* ε-GaSe, sheet, layer count 2: r²SCAN E_vac − E_VBM 5.72 eV; vs experiment: GaSe (P-6m2): ionisation energy 5.4 eV (ultraviolet photoemission in ultrahigh vacuum)
* Ge₃H, sheet, outermost H replaced by Br: HSE E_vac − E_VBM 5.82 eV
* CdCl2-type CoCl₂, sheet, layer count 2: HSE (remark: doubtful: the differences between the cells may be largely numerical noise or rounding) E_vac − E_VBM 8.00 eV
* PtSSe (space group #11), sheet, 1-layer: PBE+D3(BJ) E_vac − E_VBM 5.87 eV